Simulation summary

[DFT-PBEsol] Ni5Al3 [Cmmm, orthorhombic] (remark: doubtful: the k-mesh, or the interpolation on it, may be too coarse): DOS within ~0.2 eV of EF = 0.475 states/eV per atom
[WC] FeAl [Pm-3m]: DOS within ~0.2 eV of EF = 1.076 states/eV per atom, average electron speed at the Fermi level = 3.202 10⁵ m/s, spin polarisation near the Fermi level = -73.05 %, largest on-site spin moment = 0.740 μB [expt.: ordered moment = 0 μB (for Fe)]